Simulation summary

Task: estimate the DFT (r2SCAN) result for Sc5AlN6 (Pmmm, orthorhombic).
Answer: volume 10.9 Å³/atom

Q: What does N12 give for In2AlN3 (P3m1, trigonal) (-0.5% uniaxial strain along [0001])?
A: The volume is 13.5 Å³/atom.

Task: estimate the DFT (PBEsol) result for ScAgAlSn (Pmmm, orthorhombic).
Answer: volume 18.9 Å³/atom

Task: estimate the hybrid DFT (HSE06) result for LuNi4In (F-43m, cubic).
Answer: volume 13.9 Å³/atom

Task: estimate the DFT (r2SCAN) result for Zr2Cu2GeSiAs2 (P-4m2, tetragonal).
Answer: volume 16.4 Å³/atom

Task: estimate the hybrid DFT (HSE06) result for Sc2MnFeAu8 (I4/mmm, tetragonal).
Answer: volume 17.7 Å³/atom

Q: What does DFT (r2SCAN) give for Cs2SnSe3 (Cmcm, orthorhombic)?
A: The volume is 38.6 Å³/atom.
In experiments on Cs2SnSe3 (C2/m), the volume is 41.20 Å³/atom (diffraction).

Q: What does MEAM (force field) give for Rh (R-3m, rhombohedral)?
A: The volume is 13.7 Å³/atom.
Experimentally, Rh (Fm-3m) has a volume of 13.75 Å³/atom (diffraction).

Q: What does PET-OMat-S+D3(BJ) (machine-learned potential) give for InVO4 (Cmcm) (+0.8% uniaxial strain along [100])?
A: The volume is 14.0 Å³/atom.
Experiment gives unstrained InVO4 (Cmcm) a volume of 13.53 Å³/atom (diffraction).

Q: What does SevenNet-l3i5 (machine-learned potential) give for Bi2Si2O7 (C2/m, monoclinic) (at 3 GPa)?
A: The volume is 14.0 Å³/atom.

Q: What does HISS give for BaSrGa2Al2 (P4mm, tetragonal)?
A: The volume is 26.5 Å³/atom.

Task: estimate the DFT (LDA) result for CsPbBr3 (R-3c, rhombohedral).
Answer: volume 37.3 Å³/atom
Measurements on CsPbBr3 (Pnma) find a volume of 39.66 Å³/atom (293 K, diffraction).

Q: What does DFT (PBEsol) give for Cs2ZrBr3Cl3 (P1)?
A: The volume is 32.6 Å³/atom.

Task: estimate the DFT (PBEsol) result for In3Al2AsSb4 (R3m) (at 1.5 GPa).
Answer: volume 30.2 Å³/atom

Task: estimate the PET-OMAD-S+D3(BJ) (machine-learned potential) result for Al2PSb (R3m) (-3% biaxial strain in the (10-10) plane).
Answer: volume 22.9 Å³/atom

Task: estimate the r2SCAN+SOC result for Ba3Sr3Zn2 (Immm).
Answer: volume 45.3 Å³/atom

Task: estimate the optB88-vdW result for BaBe2As2 (I4/mmm, tetragonal).
Answer: volume 19.9 Å³/atom

Task: estimate the HSE12s result for ScIr2Ga4 (R-3m, rhombohedral).
Answer: volume 16.0 Å³/atom

Q: What does BLYP give for Ru3Ir (Pmm2, orthorhombic)?
A: The volume is 14.6 Å³/atom.

Task: estimate the hybrid DFT (HSE06) result for MgO (P3m1, trigonal).
Answer: volume 11.9 Å³/atom
When MgO (Fm-3m) is measured, the volume is 9.35 Å³/atom (300 K, diffraction).

Task: estimate the vdW-DF-C09 result for 2H-WS2 (P63/mmc, hexagonal) (at 1.5 GPa).
Answer: volume 17.0 Å³/atom
Measurements on WS2 (P63/mmc) at ambient pressure find a volume of 17.68 Å³/atom (diffraction).

Task: estimate the DFT (r2SCAN) result for Sc2CdSi2 (P4/mbm, tetragonal).
Answer: volume 18.5 Å³/atom

Task: estimate the hybrid DFT (HSE06) result for B20 NiSi.
Answer: volume 11.1 Å³/atom
As measured, NiSi (Pnma) has a volume of 12.09 Å³/atom (diffraction).

Q: What does hybrid DFT (HSE06) give for Rb2PbCd2Se4 (C2/m, monoclinic)?
A: The volume is 32.0 Å³/atom.